Formula	Space group	Case	Method	Remark	Result	experimental value
AlAs₂I₂V	Amm2, #38	+3% uniaxial strain along [100], other dimensions held	PBE+D3(BJ)	-	N(E) within ~0.4 eV of EF 0.504 states/eV per atom; maximum atom-resolved spin moment 2.342 Bohr magnetons; elastic strain energy 2.801 meV/atom; applied uniaxial stress (σ > 0 for tension) 1.133 GPa	-
L12 Pt3Mn	Pm-3m	no spin	DFT (PBE)	-	N(E) within ~0.4 eV of EF 1.987 states/eV per atom; energy relative to the FM-initialized state 1468 meV per Mn atom	-
C₄HfTa₂W	R3m, #160	-	MACE-MPA-0 (machine-learned potential)	-	bulk modulus B0 361 GPa	-
BiCaSbZn₂	Pmmm, #47	-	DFT (PBEsol)	-	lowest zone-center optical phonon frequency (negative if imaginary) -69.46 1/cm	-
NaTi2CAs	P4mm	-3.6% uniaxial strain along [100]	WC	doubtful	N(E) within ~0.2 eV of EF 0.498 states/eV per atom	-
BeCd₃S₂Se₂	P3m1, #156	-	PET-OMAD-S (machine-learned potential)	without LO-TO splitting	ω_max(Γ) 565 1/cm	-
C₂SiTi	P3m1, #156	-	rSCAN	-	hole effective mass (harmonic mean over directions) 1.737 m₀	-
S₂W	-	2D sheet	DFT (PBEsol)	-	computed minimum vertical band gap 1.933 eV	-
AsBi₄ClTe₄	C2/m, #12	-2% biaxial strain in the (100) plane	PET-MAD-S 1.6+D3(BJ) (machine-learned potential)	-	mean atomic volume 32.0 Å³ per atom	-
IrPdSi₂	P2₁/m, #11	-	DFT-LDA	-	formation energy from the elements -0.73 eV per atom	-
GdIr₂KS₆	P4/mmm, #123	at 1 GPa	MACE-MPA-0 (machine-learned potential)	-	mean atomic volume 20.3 Å³ per atom	-
MnN₂Sn	C2/m, #12	+2.4% biaxial strain in the (010) plane	MACE-MPA-0 (machine-learned potential)	-	elastic strain energy 7.410 meV/atom; direction-averaged in-plane stress σip (positive for tension) 4.146 GPa	-
TaSi4C5	Imm2	-	DFT (r2SCAN)	-	density 5.312 g/cm³; mean NN distance 1.901 Å; lattice parameter along the a axis 3.112 Å; length of lattice vector b 15.98 Å; cell parameter along the c axis 4.442 Å; average distance from the Ta site to its 4 nearest neighbors 2.101 Å	-
CHfMoN	P3m1, #156	-	PET-MAD-S 1.6 (machine-learned potential)	-	Voigt–Reuss–Hill shear modulus 150.2 GPa; modulus of elasticity (Hill average) 379.7 GPa; elastic constant C11 480.3 GPa; elastic constant C12 203.2 GPa; elastic constant C13 126.8 GPa; elastic constant C33 539.8 GPa	-
AgScTe₂	P4/mmm, #123	at 1 GPa	PET-OMat-S (machine-learned potential)	-	mean atomic volume 25.7 Å³ per atom	-
Mo₃Ta	Cmmm, #65	-	DFT (PBE)	-	formation energy from the elements -0.07 eV per atom	-
Cu₃Se₂	P4̄2₁m, #113	+6.75% shear strain between [001] and [110]	PET-OMat-S (machine-learned potential)	-	elastic strain energy 6.654 meV/atom; τ 1.726 GPa	-
Na2ClF	P4/mmm	-	DFT (PBE)	-	mean atomic volume 18.7 Å³ per atom	-
ordered Hg₀.₄Cd₀.₆S₀.₈Se₀.₂	R3m, #160	-	Stillinger-Weber (force field)	-	Voigt–Reuss–Hill shear modulus 31.91 GPa; modulus of elasticity (Hill average) 81.50 GPa; elastic constant C11 105.9 GPa; elastic constant C12 39.39 GPa; elastic constant C13 36.65 GPa; elastic constant C33 111.7 GPa	-
AsIn₂N	P3m1, #156	-	DFT-LDA	without LO-TO splitting	ω_max(Γ) 490 1/cm	-
Cl₄Cs₂Hg	P2₁, #4	-	DFT-LDA	doubtful: it relaxed to a cell whose proportions differ from the given one's by over 8%	electron effective mass 0.47 m₀	-
FeSbS	P21/c	-	PET-OMAD-S (machine-learned potential)	-	mean atomic volume 16.0 Å³ per atom	volume 16.59 Å³/atom (diffraction)
ordered Ga₀.₅Al₀.₅N	P3m1, #156	-	DFT (PBEsol)	-	hole effective mass (harmonic mean over directions) 0.695 m₀	-
CNb₂O	P3m1, #156	-	DFT (PBE)	-	elastic constant C13 149.2 GPa; elastic constant C33 408.4 GPa; elastic constant C44 48.87 GPa; direction-averaged Drude plasma frequency 2.040 eV; bare in-plane plasma frequency ωp,ab 2.218 eV; intraband plasma energy for polarisation parallel to the c axis 1.626 eV	-